Q: What does DFT-PBE give for CoFeO₂ (P4/mmm, #123) (remark: not the ground state)?
A: The net magnetization is 1.7 Bohr magnetons per atom.

Task: estimate the DFT-PBEsol result for GeO₈Zr₃ (Amm2, #38) (remark: doubtful).
Answer: directional harmonic mean hole mass ⟨1/m_h*⟩⁻¹ 1.628 m₀

Task: estimate the DFT-PBEsol result for Mg2ScTa (Pmm2) (+1.6% biaxial strain in the (001) plane).
Answer: lattice parameter a 2.948 angstrom, length of lattice vector b 5.360 angstrom, lattice constant c 5.181 angstrom, ρ 5.569 g/cm³, avg. NN distance r_NN 2.928 angstrom and smallest first-neighbour distance of scandium 2.948 angstrom

Q: What does PET-OMat-S (machine-learned potential) give for As₂PbS₄ (Pnma, #62) (P = 2 GPa)?
A: The average volume per atom is 22 Å^3/atom.
In the lab, As2PbS4 (Pnma) at ambient pressure shows a volume of 23.16 Å³/atom (diffraction).

Task: estimate the GW (G0W0 from PBE) result for AlInN₂ (R3̄m, #166).
Answer: calculated minimum direct energy gap 2.982 eV
When Al0.5In0.5N (alloy, wurtzite, P63mc) is measured, the optical gap is 2.56 eV (film, sputtered on sapphire, degenerate n-type 10^20-10^21 cm-3, Burstein-Moss shifted).

Task: estimate the PET-OMat-S (machine-learned potential) result for Zr2Nb2CrC5 (R-3m) (remark: without LO-TO splitting).
Answer: highest optical phonon frequency at Γ 641 cm^-1

Q: What does DFT-r2SCAN give for 4H-zinc sulfide (initialized in the P63mc phase)?
A: The calculated minimum direct energy gap is 2.755 eV.
When ZnS (P63mc) is measured, the band gap is 3.85 eV (4H).

Q: What does DFT-PBE give for AsBGaSb (R3m, #160)?
A: The average volume per atom is 21 Å^3/atom.

Q: What does HSE06@PBE give for chalcopyrite MgSiP2 (I-42d)?
A: The calculated energy band gap is 1.9 eV.
When it is measured, the band gap is 2.03 eV (chalcopyrite, 298 K, pseudodirect, E perpendicular to c, photoconductivity).

Task: estimate the DFT-PBE result for NiAs-type MnSb (P63/mmc) (+2% biaxial strain in the (0001) plane).
Answer: DOS within ~0.2 eV of E_F 0.568 states/eV per atom, spin polarization around the Fermi energy 1.59 %, maximum local spin moment 3.322 μ_B, ΔE vs. the undeformed cell 5.157 meV atom⁻¹ and mean in-plane stress (negative in compression) 2.242 GPa
In experiments on unstrained MnSb (NiAs type, P63/mmc), the ordered moment is 3.3 μB (powder, for Mn, 293 K, magnetic form factor extrapolated to zero scattering vector, neutron diffraction).

Q: What does DFT-PBEsol give for rutile-type tungsten dioxide (+2.4% isotropic strain within the (001) plane)?
A: The calculated energy band gap is 0.0 eV.

Task: estimate the PET-OMat-S (machine-learned potential) result for NbRuCo2 (P4/mmm).
Answer: lowest zone-centre optic mode frequency (negative when imaginary) 153.7 cm^-1

Task: estimate the PBEsol+D3(BJ) result for Ga₂SSe (R3m, #160).
Answer: lowest zone-centre optic mode frequency (negative when imaginary) 64.80 cm^-1

Q: What does DFT-PBE give for titanium (Fm3̄m, #225)?
A: The average volume per atom is 17 Å^3/atom.
As measured, Ti (P63/mmc) has a volume of 17.64 Å³/atom (diffraction).

Q: What does DFT-PBE give for NbAg (P4/mmm) (+1.5% biaxial strain in the (001) plane)?
A: The DOS within ~0.2 eV of E_F is 0.978 states/eV per atom and the mean magnitude of the group velocity on the Fermi surface is 5.278 10⁵ m/s.

Q: What does DFT-r2SCAN give for platinum?
A: The average volume per atom is 15 Å^3/atom.
Measurements on it find a volume of 15.09 Å³/atom (diffraction).